Cu₈O₃S (P4̄2m) by PBEsol0 → calculated smallest direct gap 2.726 eV
SiO2 (P6222), +1% biaxial strain in the (0001) plane by mBJ → calculated smallest direct gap 8.576 eV [lab value: unstrained SiO2 (P42/mnm): optical gap = 8.75 eV (single crystal, 290 K, optical absorption threshold)]
ZrSSe, sheet by DFT-LDA → calculated smallest direct gap 1.144 eV
Hf₂PtNiGe₂ (P4̄m2) by r2SCAN0 → calculated smallest direct gap 1.731 eV
ordered Ba₀.₅Ca₀.₅O (P4/mmm) by HSE06@PBE → calculated smallest direct gap 3.919 eV
WMoO6 (P4cc), -0.75% biaxial strain in the (001) plane by r²SCAN → calculated smallest direct gap 1.242 eV
La3ReO8 (Cmcm) by HSE06@PBE → calculated smallest direct gap 3.445 eV
Al₄O₅ (Cmcm), at 10 GPa by HSE06@PBE → calculated smallest direct gap 1.546 eV
SrAl₂HfO₆ (Imm2) by HSE06@PBE → calculated smallest direct gap 5.883 eV
C₃Si (P4̄m2) by GW (G0W0 from PBE) → calculated smallest direct gap 2.712 eV
Al2Ga4P3As3 (P1), -1% uniaxial strain along [010] by r²SCAN → calculated smallest direct gap 1.827 eV
alpha-MoO₃ (Pnma), +3.6% shear strain between [010] and [100] by DFT-LDA → calculated smallest direct gap 2.202 eV [lab value: MoO3 (orthorhombic alpha-MoO3, Pnma): smallest direct gap = 3.2 eV (nanostructure, diffuse reflectance spectroscopy)]
Pb₂SnTiO₆ (R3m), -2% biaxial strain in the (0001) plane by HSE → calculated smallest direct gap 4.199 eV
WMoTe4 (P-3m1) by HSE06@PBE → calculated smallest direct gap 1.453 eV
zinc-blende GaN (F-43m), +2% biaxial strain in the (110) plane by GW (G0W0 from PBEsol) → calculated smallest direct gap 2.508 eV [lab value: unstrained GaN (zincblende, F-43m): band gap = 3.3 eV (0 K, direct)]
Ca₂TiSnO₆ (Pmm2) by r²SCAN → calculated smallest direct gap 3.627 eV
CaZnO₂ (P3m1), -1.5% biaxial strain in the (11-20) plane by HSE → calculated smallest direct gap 3.322 eV
PbSb₂Se₂Te₂, 2D slab by GGA-PBE (remark: doubtful: the gap is so narrow that the bands may be crossed or inverted) → calculated smallest direct gap 0.105 eV
Na₂Hf₃Cl₈ (R3m) by WC → calculated smallest direct gap 0.413 eV
Al2InGaTeSe3, sheet, +2% biaxial strain in its plane by PBE0@PBE → calculated smallest direct gap 3.340 eV
β-MoSi₂ by optB88-vdW (remark: doubtful: the gap is so narrow that the bands may be crossed or inverted) → calculated smallest direct gap 0.522 eV
Ga₅AlAs₆ (Cm) by GGA-PBE → calculated smallest direct gap 0.353 eV
Pb₃HgTe₄ (R3m) by r2SCAN0 → calculated smallest direct gap 2.046 eV
HfPtSi (F4̄3m), +3% uniaxial strain along [001] by GGA-PBE → calculated smallest direct gap 1.998 eV